First-principles data

HISS run on Nb2Cr2CN2 (space group Imm2) finished: magnetic moment per atom = 0.60 μB per atom
HSE06+BSE run on C2F6Se (space group P21/m), at a pressure of 4.5 GPa finished: EB of the lowest-lying direct exciton = 2.878 eV
DFT-r2SCAN run on BaRhO6I (space group P312) (remark: doubtful: two programs disagree under PBEsol) finished: computed bandgap energy = 2.07 eV
DFT-HSE06 run on NiIn5 (space group Pmma) finished: computed bandgap energy = 0.00 eV
PET-OMat-S (machine-learned potential) run on ordered Ba0.5Ca0.5Si2 (space group P6/mmm) finished: volume per atom = 23.1 A^3/atom
DFT-HSE06 run on Y4Hf3 (space group I4/mmm), +3% biaxial strain in the (001) plane finished: E_strain = 11.56 meV/atom, ⟨σ∥⟩ (tension positive) = 1.860 GPa
AM05 run on K2NiF4-type SRO214, at a pressure of 15 GPa finished: volume per atom = 12.4 A^3/atom; vs expt.: Sr2RuO4 (I4/mmm) at ambient pressure: volume 13.56 Å³/atom (diffraction)
DFT-HSE06 run on CaNiO3 (space group Pm-3m) (remark: doubtful) finished: volume per atom = 10.2 A^3/atom
PET-OMat-S (machine-learned potential) run on In2Al5P5Sb2 (space group R3m) finished: volume per atom = 24.9 A^3/atom
r2SCAN+rVV10 run on CrCu7 (space group Fm-3m) finished: N(E) within ~0.2 eV of EF = 0.328 states/eV per atom, spin polarization near the Fermi level = -25.47 %, highest spin moment of any atom = 3.536 Bohr magnetons
DFT-r2SCAN run on SrCoSb (space group P63/mmc) finished: Poisson's ratio νH in the Hill approximation = 0.306, longitudinal sound velocity vl (polycrystalline) = 4.137 km/s, aggregate shear-wave velocity VS = 2.187 km/s, Debye temperature (elastic) = 248.5 K
PBEsol+D3(BJ)-ATM run on plutonium dodecaboride (PuB12) (space group Fm-3m) finished: magnetic moment per atom = 0.32 μB per atom